At the GGA-PBE level, MgHgNF in P3m1, No. 156 shows a V/N of 16.7 Å³ per atom.

According to LDA, Na4Mg2SeS3 in Fmm2, No. 42 (ε_[010] = +4.5%, uniaxial) has a V/N of 25.0 Å³ per atom.

At the r²SCAN level, AlBNP in P3m1, No. 156 shows a V/N of 11.5 Å³ per atom.

Experimentally, Rb2SnCl6 (Fm-3m) has a volume of 28.94 Å³/atom (diffraction). According to PBEsol+D3(BJ), vacancy-ordered double perovskite rubidium hexachlorostannate has a V/N of 26.4 Å³ per atom.

At the GFN1-xTB (tight binding) level, Sn2Si3CGe4 in Imm2, No. 44 (ε_biax = +1% in the (001) plane) shows a V/N of 21.8 Å³ per atom.

At the GGA-PBE level, Ga3Al2BN6 in P3m1, No. 156 shows a V/N of 10.5 Å³ per atom.

According to PET-OMat-S (machine-learned potential), Ca2Cu in Pnma, No. 62 (ε_[100] = +2.4%, uniaxial) has a V/N of 30.4 Å³ per atom.

According to r2SCAN+rVV10+SOC, ordered Ta0.5Nb0.5C in P-6, No. 174 has a V/N of 12.1 Å³ per atom.

At the PET-OMAD-S (machine-learned potential) level, C15 ScAl2 in Fd-3m, No. 227 (at p = 10 GPa) shows a V/N of 16.1 Å³ per atom.

Measurements on unstrained BiI (C2/m) find a volume of 39.78 Å³/atom (diffraction). At the r2SCAN+D3(BJ) level, beta-bismuth monoiodide in C2/m, No. 12 (ε_[100] = +1.5%, uniaxial) shows a V/N of 41.1 Å³ per atom.

In the lab, unstrained ZrNiSn (F-43m) shows a volume of 18.91 Å³/atom (diffraction). At the GGA-PBEsol level, half-Heusler zirconium nickel tin in F-43m, No. 216 (ε_biax = -1% in the (001) plane) shows a V/N of 18.4 Å³ per atom.

According to GGA-PBEsol, MnFe3 in Pm-3m, No. 221 (remark: doubtful) has a V/N of 10.0 Å³ per atom.

According to GGA-PBEsol, TiPdSi2 in P2_1/m, No. 11 (ε_biax = +2.4% in the (100) plane) has a V/N of 15.0 Å³ per atom.

According to PET-OMat-S (machine-learned potential), MnRuCo2Si2 in P-3m1 has a V/N of 11.7 Å³ per atom.

At the r²SCAN level, ordered W0.375Mo0.625 in Cmm2, No. 35 (ε_[100] = +1.2%, uniaxial) shows a V/N of 15.9 Å³ per atom.

At the optB88-vdW level, ordered Sn0.5Si0.125Ge0.375 in Cm, No. 8 (ε_biax = -3% in the (001) plane) shows a V/N of 29.0 Å³ per atom.

According to GGA-PBEsol, Ni3In5Sn3Sb in Amm2, No. 38 has a V/N of 21.9 Å³ per atom.

At the PET-OMAD-S (machine-learned potential) level, Hf5Al2C3 in R-3m, No. 166 shows a V/N of 15.5 Å³ per atom.

At the LDA level, TiMoN2 in P6_3/mmc, No. 194 (ε_biax = -2% in the (0001) plane) shows a V/N of 9.2 Å³ per atom.

At the PET-OMAD-S (machine-learned potential) level, Sn2Hf3Ge5 in R3m, No. 160 shows a V/N of 27.8 Å³ per atom.

Experimentally, unstrained LiCoO2 (R-3m) has a volume of 8.06 Å³/atom (diffraction). At the PET-MAD-S 1.6 (machine-learned potential) level, layered lithium cobalt oxide (ε_biax = -1% in the (11-20) plane) shows a V/N of 7.9 Å³ per atom.

According to r2SCAN+D3(BJ)-ATM, AsTaBr8 in P2/m has a V/N of 30.1 Å³ per atom.

At the GGA-PBEsol level, Cs3HoBr6 in Fm-3m shows a V/N of 44.8 Å³ per atom.

According to PET-OMAD-S+D3(BJ) (machine-learned potential), Cd2Mg6S5Se3 in P3m1, No. 156 (ε_biax = +3% in the (0001) plane) has a V/N of 24.3 Å³ per atom.

Measurements on unstrained ZrO2 (P42/nmc) find a volume of 11.13 Å³/atom (diffraction). At the rigid-ion Morse (force field) level, ZrO2 in P42/nmc (+2% uniaxial strain along [100]) (remark: doubtful: this method may have relaxed the cell to another structure than the given one) shows a V/N of 11.1 Å³ per atom.

According to SevenNet-l3i5 (machine-learned potential), SnPbZr2O6 in Pmm2, No. 25 (ε_[010] = +0.75%, uniaxial) has a V/N of 15.2 Å³ per atom.

At the LDA level, YGa5N6 in P-3m1, No. 164 shows a V/N of 10.1 Å³ per atom.

At the EAM (force field) level, TaW in P4/nmm, No. 129 shows a V/N of 16.8 Å³ per atom.

At the PET-OMat-S (machine-learned potential) level, Ta2Nb4CN2 in C2 shows a V/N of 13.8 Å³ per atom.

According to revTPSS, Ga2NP in P3m1, No. 156 has a V/N of 15.7 Å³ per atom.

According to CHGNet 0.3.0 (machine-learned potential), In3Ga2As5 in I-4m2 (-1.5% biaxial strain in the (100) plane) has a V/N of 27.0 Å³ per atom.

According to LDA, SnGe5Se2Te4 in Cm, No. 8 has a V/N of 25.3 Å³ per atom.